DFT results

orthorhombic InSn [Cmme], 1.5 GPa | DFT (PBE) | atomic volume: 27.0 Å3/atom
tetragonal ordered Al0.5Ga0.5N [P4/mmm], +0.5% [110] uniaxial strain | DFT (PBEsol) | computed smallest valence-to-conduction band gap at the same k-point: 2.146 eV
hexagonal ordered Na0.5Li0.5S [P6_3/mmc] | PET-OMAD-S (machine-learned potential) | Hill shear modulus: 9.63 GPa | Young's modulus (Voigt–Reuss–Hill average): 26.24 GPa | elastic stiffness c11: 54.98 GPa | elastic stiffness c12: 24.43 GPa | elastic stiffness c13: 15.22 GPa | elastic stiffness c33: 65.59 GPa
rhombohedral MnZrO3 [R3c], -1% biaxial strain parallel to (0001) | MACE-MPA-0 (machine-learned potential) | atomic volume: 12.9 Å3/atom
orthorhombic chromium orthoniobate (CrNbO4) [Cmcm] | DFT (PBE) | heat of formation: -2.31 eV/atom
cubic ordered AlSb0.75As0.25 [P-43m] | r2SCAN meta-GGA | electron effective mass: 0.18 mₑ
monoclinic aluminum orthotantalate (AlTaO4) [C2/c] | DFT (PBEsol) | average Al-site bond length (8 nearest neighbors): 2.190 Å
NbSe2, sheet, +0.5% uniaxial strain in its plane, at right angles to a shortest lattice vector | MACE-MPA-0 (machine-learned potential) (remark: without LO-TO splitting) | top zone-centre optical mode: 288 1/cm
trigonal YAgOTe [P3m1] | MACE-MPA-0 (machine-learned potential) (remark: doubtful: it relaxed to a cell whose proportions differ from the given one's by over 8%) | Hill shear modulus: 10.15 GPa | Young's modulus (Voigt–Reuss–Hill average): 28.73 GPa | elastic stiffness c11: 84.12 GPa | elastic stiffness c12: 63.18 GPa | elastic stiffness c13: 41.14 GPa | elastic stiffness c33: 63.01 GPa
zinc telluride (ZnTe), +1.5% biaxial strain parallel to (001) | MACE-MPA-0 (machine-learned potential) | atomic volume: 30.2 Å3/atom [experiment: unstrained ZnTe (F-43m): volume 28.08 Å³/atom (diffraction)]
orthorhombic Mn2ZnS3 [Immm], +4.5% [001] uniaxial strain | DFT (PBEsol) (remark: not the ground state) | lattice parameter a: 3.468 Å | b-axis length: 4.930 Å | cell parameter along the c axis: 11.15 Å | density: 4.728 g/cm^3 | mean nearest-neighbour distance: 2.465 Å | minimum first-shell coordination distance d_min of S: 2.465 Å
cubic LuVO3 [Pm-3m], at the lattice parameters of PrVO3 | HSE06 hybrid DFT | computed bandgap: 0.00 eV
tetragonal Zn4SnSeTe4 [P4mm] | MACE-MPA-0 (machine-learned potential) (remark: doubtful: it includes the strain energy of another functional's geometry) | heat of formation: -0.06 eV/atom
antiperovskite La3PbC | SCAN | average DOS within approximately ±0.2 eV of the Fermi level: 0.476 states/eV per atom
FeCoNi [I4mm] | r2SCAN meta-GGA | magnetic moment: 1.85 μB/atom [experiment: Fe0.3333Co0.3333Ni0.3333 (alloy, Fm-3m): saturation moment per atom 1.7 μB (5 K, SQUID magnetometry)]
rhombohedral Y2Sc3In2N7 [R3m], +0.5% biaxial strain parallel to (0001) | PET-OMat-S+D3(BJ) (machine-learned potential) | atomic volume: 12.6 Å3/atom
SnTiMoTe6 [Cm] | rev-vdW-DF2 | minimum first-shell coordination distance d_min of Sn: 2.951 Å | maximum distance from Sn to its first-shell neighbors: 3.040 Å
trigonal Ru6Rh7Co [P3m1], +2% biaxial strain parallel to (0001) | DFT (PBE) | average DOS within approximately ±0.4 eV of the Fermi level: 1.266 states/eV per atom | spin polarisation of the electronic states near the Fermi level: -1.47 % | largest atomic spin magnetic moment: 1.552 μB | ΔE vs. the undeformed cell: 17.08 meV atom⁻¹ | mean in-plane stress (negative in compression): 9.585 GPa
trigonal silver aluminum disulfide (AgAlS2) [P3m1], +2% uniaxial deformation along [1-100], cell otherwise fixed | r2SCAN meta-GGA (remark: without LO-TO splitting) | top zone-centre optical mode: 434 1/cm
monoclinic TaVO5 [Pm] | r2SCAN meta-GGA | computed bandgap: 1.02 eV
hexagonal VMo2N3 [P-6m2] | MACE-MPA-0 (machine-learned potential) | Hill shear modulus: 169.9 GPa | Young's modulus (Voigt–Reuss–Hill average): 442.0 GPa | elastic stiffness c11: 573.4 GPa | elastic stiffness c12: 254.0 GPa | elastic stiffness c13: 243.2 GPa | elastic stiffness c33: 711.7 GPa
orthorhombic Rb2MnTe2 [Ibam], 4 GPa | DFT (PBE) | magnetic moment: 1.00 μB/atom
tetragonal LuScO2I2 [P4mm] | PBE+D3(BJ) | density: 6.565 g/cm^3 | mean nearest-neighbour distance: 2.509 Å | lattice parameter a: 3.768 Å | cell parameter along the c axis: 9.009 Å | d_avg (I site to first-shell neighbours): 3.579 Å
orthorhombic ordered Sn0.5Ge0.5Se2 [Cmmm] | DFT (PBE) | average DOS within approximately ±0.2 eV of the Fermi level: 0.451 states/eV per atom